Calculated properties

vdW-DF-C09 predicts that Ga₂Pt₃Pd₃ in Fmmm, no. 69 has a calculated E_g of 0.00 eV. r2SCAN+rVV10 gives SnTiZr₂N₄Cl₄ in Fmm2, no. 42 a calculated E_g of 1.71 eV. When bulk NbYO4 (C2/c) is measured, the band gap is 4.1 eV. WC predicts that the (001) NbYO₄ surface in P2/c, no. 13 (10.5 Å film) has a calculated E_g of 3.51 eV. In the lab, bulk Sn4Pt (orthorhombic Sn4Pt type, Ccce) shows a band gap of 0 eV (metallic, no gap). LDA predicts that the (110) Sn₄Pt surface in Ccce, no. 68 (8.3 Å film) has a calculated E_g of 0.00 eV. MS2 gives scheelite-type TcRbO₄ a calculated E_g of 3.79 eV. HSE06@PBE gives a two-dimensional structure of ordered In₀.₅Ga₀.₅Se₀.₅Te₀.₅ in Cm, no. 8 (1 layer) a calculated E_g of 1.86 eV. HSE06@PBE predicts that ordered AsSbS₁.₅Te₁.₅ in P1̄, no. 2 has a calculated E_g of 0.62 eV. When bulk MoC (NaCl type, Fm-3m) is measured, the band gap is 0 eV (a metal, no gap). PW91 predicts that the (10-10) surface of MoC in P63/mmc (10.0 Å film) has a calculated E_g of 0.00 eV. revTPSS predicts that the (112̄0) ordered CdSe₀.₅Te₀.₅ surface in R3m, no. 160 (8.9 Å film) has a calculated E_g of 1.54 eV. PBEsol predicts that the (101) FeMn surface in P4/mmm, no. 123 (9.9 Å film) (remark: doubtful) has a calculated E_g of 0.00 eV. PBE+D3(BJ) gives ordered Ba₀.₅Sr₁.₅H₃NSe₆ in P6̄, no. 174 (remark: doubtful: the gap is so narrow that the bands may be crossed or inverted) a calculated E_g of 0.06 eV. HSE06 predicts that the (0001) beta-MoSi₂ surface in P6₂22, no. 180 (4.4 Å film) has a calculated E_g of 0.00 eV.